{"formula": "Co₂PtPdSi₂", "sg": "#115", "xc": "GGA-PBE", "formation energy from the elements [eV atom⁻¹]": -0.48}
{"formula": "In₈AlGaP₂As₈", "sg": "#6", "xc": "GGA-PBEsol", "remark": "doubtful: it includes the strain energy of another functional's geometry", "formation energy from the elements [eV atom⁻¹]": -0.21}
{"formula": "In₂NAs", "sg": "#31", "xc": "PET-OMat-S+D3(BJ) (machine-learned potential)", "formation energy from the elements [eV atom⁻¹]": 0.04}
{"formula": "Pt2Si", "sg": "I4/mmm", "xc": "GGA-PBE", "remark": "doubtful: it includes the strain energy of another functional's geometry", "formation energy from the elements [eV atom⁻¹]": -0.71, "measured": "formation enthalpy -213.4 kJ/mol"}
{"formula": "Ga₃Al₂P₃As₂", "sg": "#8", "xc": "PET-OMat-S (machine-learned potential)", "formation energy from the elements [eV atom⁻¹]": -0.45}
{"formula": "Be₆MnFeCo₂Zn₆", "sg": "#121", "xc": "GGA-PBE", "remark": "doubtful: it includes the strain energy of another functional's geometry", "formation energy from the elements [eV atom⁻¹]": 0.03}
{"formula": "Ta₃S₅Te", "sg": "#8", "xc": "MACE-MPA-0 (machine-learned potential)", "remark": "doubtful: it includes the strain energy of another functional's geometry", "formation energy from the elements [eV atom⁻¹]": -0.89}
{"formula": "Sn2GeSi", "sg": "R3m", "xc": "PET-MAD-S 1.6+D3(BJ) (machine-learned potential)", "formation energy from the elements [eV atom⁻¹]": 0.08}
{"formula": "LaIrGe₃", "sg": "#107", "xc": "r²SCAN", "remark": "doubtful: it includes the strain energy of another functional's geometry", "formation energy from the elements [eV atom⁻¹]": -0.79}
{"formula": "MoWS4", "sg": "C2/m", "case": "sheet, 1 layer", "xc": "PBE+D3(BJ)", "formation energy from the elements [eV atom⁻¹]": -0.89}
{"formula": "Li3Sb", "sg": "Fm-3m", "xc": "GGA-PBEsol", "remark": "doubtful: it includes the strain energy of another functional's geometry", "formation energy from the elements [eV atom⁻¹]": -0.65}
{"formula": "Ir3TeSe5", "sg": "Cm", "xc": "GGA-PBEsol", "formation energy from the elements [eV atom⁻¹]": -0.34}
{"formula": "orthorhombic TlI", "xc": "LDA", "remark": "doubtful: it includes the strain energy of another functional's geometry", "formation energy from the elements [eV atom⁻¹]": -0.79, "measured": "formation enthalpy -29.7 kcal/mol, or -0.644 eV/atom (298 K)"}
{"formula": "InGaNSb", "sg": "#160", "xc": "r2SCAN+D3(BJ)", "remark": "doubtful: it includes the strain energy of another functional's geometry", "formation energy from the elements [eV atom⁻¹]": 0.02}
{"formula": "Mg₂CdO₃", "sg": "#71", "xc": "revPBE", "remark": "doubtful: it includes the strain energy of another functional's geometry", "formation energy from the elements [eV atom⁻¹]": -1.99}
{"formula": "ordered InP₀.₅Sb₀.₅", "sg": "#160", "xc": "PET-OMAD-S (machine-learned potential)", "formation energy from the elements [eV atom⁻¹]": -0.09}
{"formula": "Sc₄AlInN₆", "sg": "#12", "xc": "PW91", "remark": "doubtful: it includes the strain energy of another functional's geometry", "formation energy from the elements [eV atom⁻¹]": -1.61}
{"formula": "BiSbSTe₂", "sg": "#160", "case": "2D sheet, 1-layer", "xc": "PBEsol+D3", "remark": "doubtful: it includes the strain energy of another functional's geometry", "formation energy from the elements [eV atom⁻¹]": -0.17}
{"formula": "Hf2SnS6", "sg": "C2/m", "xc": "PBE+D3(BJ)", "formation energy from the elements [eV atom⁻¹]": -1.27}
{"formula": "In2TeSe", "sg": "R3m", "xc": "PBE+D3(BJ)", "formation energy from the elements [eV atom⁻¹]": -0.36}
{"formula": "Al₆NP₂As₃", "sg": "#8", "xc": "r2SCAN+D3(BJ)", "remark": "doubtful: it includes the strain energy of another functional's geometry", "formation energy from the elements [eV atom⁻¹]": -0.65}
{"formula": "YScAlN₃", "sg": "#156", "xc": "GGA-PBEsol", "formation energy from the elements [eV atom⁻¹]": -1.63}
{"formula": "Cs₂AgSbCl₆ double perovskite", "sg": "#225", "xc": "GGA-PBEsol", "formation energy from the elements [eV atom⁻¹]": -1.34}
{"formula": "1T-HfS2", "sg": "P-3m1", "case": "sheet, 1 layer", "xc": "GGA-PBE", "remark": "doubtful: it includes the strain energy of another functional's geometry", "formation energy from the elements [eV atom⁻¹]": -1.63}
{"formula": "PdTaNbS₆", "sg": "#8", "case": "2D sheet, 1-layer", "xc": "SevenNet-l3i5 (machine-learned potential)", "remark": "doubtful: it includes the strain energy of another functional's geometry", "formation energy from the elements [eV atom⁻¹]": -0.81}
{"formula": "GaAl4Sb5", "sg": "R3m", "xc": "LDA", "remark": "doubtful: it includes the strain energy of another functional's geometry", "formation energy from the elements [eV atom⁻¹]": -0.15}
{"formula": "CuAlTe₂", "sg": "#156", "xc": "SCAN", "formation energy from the elements [eV atom⁻¹]": -0.29}
{"formula": "rock-salt SnSe", "sg": "#225", "xc": "BLYP", "remark": "doubtful: it includes the strain energy of another functional's geometry", "formation energy from the elements [eV atom⁻¹]": -0.35, "measured": "SnSe (Pnma): formation enthalpy -91 kJ/mol"}
{"formula": "AuCu I", "xc": "PET-OMAD-S (machine-learned potential)", "formation energy from the elements [eV atom⁻¹]": -0.06, "measured": "formation enthalpy -18 kJ/mol (at 320 K, by liquid tin solution calorimetry)"}
{"formula": "Ru₂O₃", "sg": "#15", "xc": "GGA-PBE", "formation energy from the elements [eV atom⁻¹]": -0.74}
{"formula": "SnGeSe2", "sg": "R3m", "xc": "SevenNet-l3i5 (machine-learned potential)", "formation energy from the elements [eV atom⁻¹]": -0.33}
{"formula": "NaAlSi", "sg": "#129", "xc": "r²SCAN", "remark": "doubtful: it includes the strain energy of another functional's geometry", "formation energy from the elements [eV atom⁻¹]": -0.15}